Computed values

Q: What does HSE06@PBE give for a sheet of SnMoO5 (space group P21/m) (1 layer)?
A: The conduction band minimum below the vacuum level is 5.23 eV.

Task: estimate the GGA-PBE result for CuAu-I AlGaAs$_2$.
Answer: volume 23.6 Å^3/atom

Task: estimate the LDA result for neutral niobium on the germanium site (site 1 of 2) in ScGe$_2$NbO$_8$ (space group I$\bar{4}$, #82) (calculated in a cell of 24 atoms).
Answer: computed maximum bandgap in the neighbourhood of the Fermi energy 2.828 eV and computed HOMO-LUMO energy gap ΔE$_{HL}$ 0.000 eV

Task: estimate the GGA-PBE result for CoNiAs2 (space group P-3m1).
Answer: computed band-gap energy 0.00 eV

Task: estimate the GGA-PBEsol result for nitrogen-site carbon (site 4 of 6) in InAl$_2$N$_3$ (space group P3m1, #156) (substituted fraction x = 1/18).
Answer: a 3.239 Å, c-axis length 16.01 Å, ⟨d$_{NN}$⟩ (dopant site, 4-fold coordination) 2.059 Å and per-atom volume change ΔV/V$_0$ 0.482 %

Q: What does HSE06@PBE give for the (100) surface of In3Al2As5 (space group Imm2) (6.3 Å film)?
A: The IP is 5.49 eV.

Task: estimate the GGA-PBE result for Se substituting for P (site 3 of 5) in GaB4P5 (space group Cm) (1 in 15).
Answer: a 11.14 Å, lattice parameter b 3.347 Å, c-axis length 8.260 Å, ⟨d$_{NN}$⟩ (dopant site, 4-fold coordination) 2.181 Å and per-atom volume change ΔV/V$_0$ 1.388 %

Q: What does r2SCAN+D3(BJ) give for a neutral germanium-site vacancy in Ge$_2$CO$_2$ (space group I$\bar{4}$m2, #119) (25-atom host supercell, chemical potentials taken from the elemental phases) (remark: doubtful: it includes the strain energy of another functional's geometry)?
A: The defect formation energy is 8.33 eV.

Task: estimate the GGA-PBE result for a neutral magnesium-site vacancy in rock-salt magnesia (supercell size: 54 atoms, chemical potential limit: Mg-rich).
Answer: defect formation energy 8.14 eV

Q: What does GGA-PBE give for an atomically thin sheet of carbon (C) (remark: doubtful)?
A: The E$_{vac}$ − E$_F$ is 4.26 eV.

Q: What does GGA-PBEsol give for a neutral aluminum-site vacancy (next to 9 Al and 3 Cu) in CuAl$_3$ (space group P$\bar{3}$m1, #164) (calculated in a cell of 36 atoms)?
A: The mean outward displacement of first-shell atoms from the defect site is -0.033 Å and the largest host-atom relaxation distance is 0.041 Å.

Q: What does LAK give for copper-site zinc in copper silver sulfide (AgCuS) (space group Cmcm, #63) (substituted fraction x = 1/8) (remark: doubtful: it includes the strain energy of another functional's geometry)?
A: The substitution energy E$_{sub}$ is 0.52 eV.

Q: What does r²SCAN give for the (0001) surface of HfNi3 (space group R-3m) (19.0 Å film)?
A: The near-Fermi-level density of states (DOS, window half-width ≈ 0.2 eV) is 0.257 states/eV per atom.

Task: estimate the GGA-PBE result for the (11$\bar{2}$0) face of PdPtF$_6$ (space group R$\bar{3}$, #148) (10.5 Å thick layer).
Answer: average nearest-neighbor distance 1.959 Å, slab thickness between the outermost nuclei 10.24 Å and min. internuclear distance 1.869 Å

Q: What does LAK give for In$_3$GaBr$_3$ (space group Pm$\bar{3}$m, #221) (remark: doubtful)?
A: The near-Fermi-level density of states (DOS, window half-width ≈ 0.4 eV) is 0.234 states/eV per atom.

Q: What does PBE+D3(BJ) give for an atomically thin sheet of CuSbPCl (space group P3m1, #156) (thickness of 3 layers) (remark: doubtful)?
A: The E$_{vac}$ − E$_F$ is 6.34 eV.

Q: What does PBE+D3(BJ) give for Nb2Se3Te (space group P3m1) (under +1% of biaxial strain in the (0001) plane)?
A: The a is 3.507 Å and the c-axis length is 12.40 Å.

Task: estimate the GFN1-xTB (tight binding) result for a neutral carbon-site vacancy (site 3 of 4) in GeSi$_4$C$_4$Sn (space group P3m1, #156) (calculated in a cell of 30 atoms).
Answer: near-Fermi-level density of states (DOS, window half-width ≈ 0.4 eV) 0.180 states/eV per atom

Q: What does MACE-MPA-0 (machine-learned potential) give for FePtPdNi (space group Pmmm)?
A: The Hill-averaged shear modulus G$_H$ is 83.24 GPa, the Hill-averaged Young's modulus is 218.3 GPa and the Poisson's ratio (Hill) is 0.312.

Q: What does PW91 give for wurtzite MgTe (space group P63mc)?
A: The computed band-gap energy is 2.41 eV.
In experiments on MgTe (P63mc), the band gap is 3.49 eV (β, wurtzite, direct).

Task: estimate the LDA result for In$_3$Ga$_2$P$_4$As (space group Imm2, #44).
Answer: directionally averaged hole effective mass (harmonic mean) 0.116 m_e

Q: What does GGA-PBEsol give for a neutral silicon-site vacancy in FeSi-type ruthenium monosilicide (space group P2$_1$3, #198) (calculated in a cell of 32 atoms)?
A: The mean outward displacement of first-shell atoms from the defect site is -0.041 Å and the largest host-atom relaxation distance is 0.101 Å.

Q: What does LDA give for MgZn$_3$O$_4$ (space group Amm2, #38)?
A: The computed minimum direct band gap is 1.315 eV.
Experimentally, Mg0.25Zn0.75O (alloy, wurtzite, P63mc) has a band gap of 3.8 eV (film, 300 K, optical absorption).

Task: estimate the GGA-PBEsol result for the (100) face of rutile chromium(IV) oxide (space group P4$_2$/mnm, #136) (6.6 Å thick layer).
Answer: surface energy 1.23 J m⁻²

Q: What does GGA-PBEsol give for YScNb$_2$O$_8$ (space group P2, #3)?
A: The volume is 11.6 Å^3/atom.

Q: What does rev-vdW-DF2 give for the (010) face of HfTaNbC$_3$ (space group Imm2, #44) (9.0 Å thick layer)?
A: The near-Fermi-level density of states (DOS, window half-width ≈ 0.2 eV) is 0.223 states/eV per atom.

Q: What does GGA-PBEsol give for a neutral silicon-site vacancy (next to 1 Mo, 2 Nb, 9 Si and 2 Ti) in TiNb$_2$MoSi$_8$ (space group C222, #21) (24-atom host supercell, chemical potentials taken from the elemental phases)?
A: The defect formation energy is 2.03 eV.

Q: What does GGA-PBEsol give for the (001) face of SiGe (space group C2/m, #12) (slab thickness 20.1 Å, H-passivated)?
A: The conduction band minimum below the vacuum level is 3.89 eV.

Q: What does r²SCAN give for neutral palladium on the lutetium site in LuPdIn (space group P31m, #157) (27-atom host supercell, chemical potentials taken from the elemental phases)?
A: The defect formation energy is 1.64 eV.

Q: What does GGA-PBEsol give for zinc-blende tin monocarbide?
A: The volume is 15.9 Å^3/atom.

Q: What does HSE give for a neutral Se vacancy in MgPbSeTe (space group R3m) (28-atom cell)?
A: The computed maximum bandgap in the neighbourhood of the Fermi energy is 1.169 eV and the computed HOMO-LUMO energy gap ΔE$_{HL}$ is 1.169 eV.

Q: What does GGA-PBEsol give for Ti$_3$CoPt$_2$GeSi$_2$ (space group Amm2, #38)?
A: The D$_{calc}$ is 9.367 g/cm3, the average nearest-neighbor distance is 2.414 Å, the a is 3.779 Å, the lattice parameter b is 11.01 Å, the c-axis length is 6.151 Å and the average distance from Co to its 12 nearest neighbors is 2.686 Å.